Simulation summary

Calculations on C3Ti2W2 (I4/mmm, No. 139) with PET-OMat-S (machine-learned potential) yield a volume of 11.7 Å³/atom.
With LDA, we obtain for ordered CdS0.5Te0.25Se0.25 (I-4m2, No. 119) a volume of 21.4 Å³/atom.
With PBEsol, we obtain for Ru2TaZr (P4/mmm, No. 123) a volume of 16.2 Å³/atom.
Calculations on Al3CuRh2 (P3m1, No. 156) with HSE06 yield a volume of 14.1 Å³/atom.
With r2SCAN, we obtain for CdSe (P3121) a volume of 25.7 Å³/atom. As measured, CdSe (P63mc) has a volume of 28.05 Å³/atom (diffraction).
Calculations on CuPdSnZr (F-43m, No. 216) with r2SCAN+SOC yield a volume of 17.2 Å³/atom.
With vdW-DF2, we obtain for trihafnium tetranitride (Hf3N4) (C2/m, No. 12) (-0.75% (001) biaxial strain) a volume of 13.7 Å³/atom. In experiments on unstrained Hf3N4 (I-43d), the volume is 10.75 Å³/atom (diffraction).
Calculations on AlMo5 (P2/m, No. 10) with SCAN+rVV10 yield a volume of 15.3 Å³/atom.